First-principles data

At the HSE06 level, InGaB$_2$As$_4$ (Cm) (pressurized to 2.5 GPa) shows a calculated E$_{gap}$ of 0.91 eV. At the BEEF-vdW level, Ti2Rh (I4/mmm) shows a calculated E$_{gap}$ of 0.00 eV. In the lab, Ti2Rh (phase not stated) shows a band gap of 0 eV (a metal, no gap). At the r²SCAN level, Li$_4$RuO$_4$ (I4/m) shows a calculated E$_{gap}$ of 0.00 eV. According to LDA, MgZnSe$_2$ (R3m) (+2.4% equibiaxial strain in (10$\bar{1}$0), other strain components zero) has a calculated E$_{gap}$ of 1.32 eV. According to TPSS, GeSb$_4$STe$_6$ (P$\bar{3}$m1) has a calculated E$_{gap}$ of 0.27 eV. At the HSE06 level, Ga$_2$CS (I$\bar{4}$2d) shows a calculated E$_{gap}$ of 2.55 eV. According to HSE12, La$_3$Te$_4$ (I$\bar{4}$3d) has a calculated E$_{gap}$ of 0.00 eV. According to HSE06, NaAg$_2$YCl$_6$ (R3) has a calculated E$_{gap}$ of 4.27 eV. According to LDA, Ti5S6Te4 (P3m1) (on the lattice of Hf5S6Te4) has a calculated E$_{gap}$ of 0.00 eV. At the r2SCAN0 level, ZnSnP14 (Pnma) (+1.5% uniaxial strain along [010]) shows a calculated E$_{gap}$ of 2.75 eV. Experiment gives unstrained ZnSnP14 (Pnma) a band gap of 1.6 eV. According to r²SCAN, Sr$_3$Fe$_2$SnSe$_9$ (P$\bar{3}$m1) has a calculated E$_{gap}$ of 0.00 eV. At the HSE06 level, Pb$_3$CdS$_4$ (P$\bar{4}$3m) shows a calculated E$_{gap}$ of 1.30 eV. At the HSE06+D3(BJ) level, C3H6S (P21/c) (at 1.5 GPa) shows a calculated E$_{gap}$ of 2.84 eV. According to HSE06, Ag$_2$HgSiSe$_2$Te$_2$ (Cm) (Cm ordering, 50% unlike pairs) has a calculated E$_{gap}$ of 0.50 eV. According to SCAN+rVV10, CrCoF6 (R-3) (remark: doubtful: the run may have ended in a false, metastable or unconverged electronic or spin state) has a calculated E$_{gap}$ of 0.00 eV. According to LAK, Nb$_2$AsP (Cm) (+3% uniaxial deformation along [001]) has a calculated E$_{gap}$ of 0.00 eV. According to HSE06+D3(BJ), CTe$_2$ (P4$_2$/mnm) has a calculated E$_{gap}$ of 1.22 eV. At the r²SCAN level, C$_6$H$_{10}$N$_2$O$_4$ (Ibam) (pressurized to 8 GPa) shows a calculated E$_{gap}$ of 1.54 eV. At the DD-r2SCANH level, CO$_2$ (Pbcn) shows a calculated E$_{gap}$ of 11.93 eV. According to HSE06, NaFeS$_2$ (I$\bar{4}$2d) (using the AgFeS$_2$ cell parameters) has a calculated E$_{gap}$ of 2.50 eV. According to HSEsol, WRu$_4$NiAl$_2$ (R$\bar{3}$m) (+2.4% equibiaxial strain in (10$\bar{1}$0), other strain components zero) has a calculated E$_{gap}$ of 0.00 eV. At the HSE06 level, Rh$_2$MnIn (P4/mmm) (uud state) shows a calculated E$_{gap}$ of 0.00 eV. At the PBEsol+DMFT level, TiVO$_4$ (I4$_1$md) (-1% uniaxial deformation along [100]) shows a calculated E$_{gap}$ of 0.00 eV. According to LAK, Ir$_4$Sb$_4$TeS$_3$ (R3) has a calculated E$_{gap}$ of 1.32 eV. At the HISS level, Mn2Li3Au3 (Pmmm) (remark: not the ground state) shows a calculated E$_{gap}$ of 0.00 eV. At the HSE06 level, IrGe$_4$ (P3$_1$21) (-1% uniaxial deformation along [11$\bar{2}$0]) shows a calculated E$_{gap}$ of 0.00 eV. At the r²SCAN level, SrPb5Te6 (C2/m) shows a calculated E$_{gap}$ of 1.42 eV. According to HSE06, SiGeS$_4$ (P1) has a calculated E$_{gap}$ of 3.86 eV. At the PBEsol level, La$_2$ScFeO$_6$ (P$\bar{6}$m2) shows a calculated E$_{gap}$ of 0.00 eV. According to HSE06, Sc$_2$CoRh$_3$Sn$_2$ (Fmmm) (+3% uniaxial deformation along [100]) has a calculated E$_{gap}$ of 0.00 eV. According to r2SCAN+SOC, CrAl$_2$ (Pnma) (spins antiparallel between neighbouring (010) planes) has a calculated E$_{gap}$ of 0.00 eV. According to HSE06, chalcopyrite AgGaS2 (I-42d) (-0.8% biaxial strain in the (100) plane) has a calculated E$_{gap}$ of 2.30 eV. Experimentally, unstrained AgGaS2 (I-42d) has a band gap of 2.7 eV (77 K, photoluminescence excitation).